crystal; space group; case; functional; remark; result; lab value
Sn2Ge7C3; Cm; P_C (site 2 of 3), sublattice concentration 1/9; DFT-LDA; -; electronic DOS in a window of about ±0.4 eV centered on the Fermi energy 0.105 states/eV per atom; -
Al10Cu2Pt3Ag; Amm2; -; EAM (force field); -; bulk modulus 117 GPa; -
Mo6Nb2C3N5; P3m1; -; optB88-vdW; doubtful: it includes the strain energy of another functional's geometry; heat of formation -0.56 eV per atom; -
Ti4Fe; I4/m; -; MACE-MPA-0 (machine-learned potential); -; bulk modulus 132 GPa; -
Ti2Ge; I4/mmm; (001) surface, 21.4 Å film; HISS; -; calculated band-gap energy 0.00 eV; -
ReU3O12; Im-3m; -; HISS; -; maximum local spin moment 0.303 Bohr magnetons; -
ordered Ta0.25Nb0.75O2; Immm; -; DFT (PBEsol); -; bulk modulus 258 GPa; -
GaScMg; F-43m; (110)-oriented surface, 9.0 Å thick layer; MACE-MPA-0 (machine-learned potential); -; E_surf 1.01 J m-2; -
Rh2Co3; R-3m; -; DFT (r2SCAN); -; atomic volume 12.3 Å³/atom; -
In2Mg2Sr2Ba; R-3m; -; DFT (PBEsol); -; bulk modulus 23 GPa; -
Mg5Sr; P6/mmm; -; SCAN; -; heat of formation -0.04 eV per atom; -
ordered In0.5Ga0.5P; R-3m; Hg_In, sublattice concentration 1/8; DFT (r2SCAN); doubtful: the moment doesn't fit the electron count, so bands are partly filled on this k-mesh; calculated ε(lowest unoccupied) − ε(highest occupied) 0.000 eV; -
AlAu; Pnma; (010)-oriented surface, 5.3 Å thick layer; DFT (r2SCAN); -; workfunction 4.21 eV; -
SnAu2SrSe4; I222; (010)-oriented surface, 7.9 Å thick layer; SOGGA; -; calculated band-gap energy 1.27 eV; -
Ru2Sc3Mg; P4/mmm; -; DFT (r2SCAN); -; "unit cell dimension a 3.239 angstrom; unit-cell parameter c 10.80 angstrom"; -
AuYO; P4/nmm; (100)-oriented surface, 9.5 Å thick layer; DFT (r2SCAN); -; E_vac − E_CBM 3.35 eV; -
anti-ReO3 Cu3N; -; Rh_Cu, sublattice concentration 1/24; r²SCAN+D3(BJ); -; calculated ε(lowest unoccupied) − ε(highest occupied) 0.000 eV; -
2H-SnS2; P-3m1; Rh substituting for Sn, 1 in 9; rev-vdW-DF2; -; "calculated widest DOS gap near the Fermi level E_F 0.688 eV; calculated ε(lowest unoccupied) − ε(highest occupied) 0.000 eV"; undoped SnS2 (hexagonal, P-3m1): band gap = 2.22 eV (300 K)
Ca5ZnO6; C2/m; (010) surface, 14.9 Å film; r²SCAN+D3(BJ); -; VBM depth below vacuum 3.45 eV; -
antifluorite Mg2Ge; Fm-3m; -; DD-RSH-CAM; -; "calculated widest DOS gap near the Fermi level E_F 0.451 eV; calculated ε(lowest unoccupied) − ε(highest occupied) 0.451 eV"; band gap = 0.54 eV (polycrystal)
CaHgI2; R-3m; -; DFT (r2SCAN); doubtful: it relaxed to a cell whose proportions differ from the given one's by over 8%; hole effective mass (harmonic mean over directions) 2.582 m0; -
GeAl2O4; Ama2; neutral O vacancy (site 3 of 3), 42-atom cell, from the pure elements; SevenNet-0 (machine-learned potential); -; ΔE_f 5.80 eV; -
Ga2Rh2Ge; P-3m1; -; DFT (PBEsol); -; bulk modulus 158 GPa; -
Pt9YCa2; C2/m; Sc_Ca, sublattice concentration 1/6; DFT (PBEsol); -; electronic DOS in a window of about ±0.4 eV centered on the Fermi energy 0.651 states/eV per atom; -